PBEsol+DMFT gives Ag3Ni2Y3 (P-62m) (-2% (0001) biaxial strain) a maximum long-time d-shell magnetic moment in the paramagnetic phase of 0.033 μ_B, a largest equal-time local magnetic moment of any d shell of 0.977 μ_B and a quasiparticle mass renormalisation of 1.060. PBEsol+DMFT predicts that CoIn3Pd4 (P2/m) (+0.8% (001) biaxial strain) has a calculated energy band gap of 0.00 eV. rev-vdW-DF2 gives AlIn2Se2Te (Cm) a hole effective mass (harmonic mean over directions) of 0.173 mₑ. PBEsol predicts that tetragonal strontium titanate (+1.5% (110) biaxial strain) has a volume of 12.0 Å³/atom. Experiment gives unstrained SrTiO3 (I4/mcm) a volume of 11.84 Å³/atom (diffraction).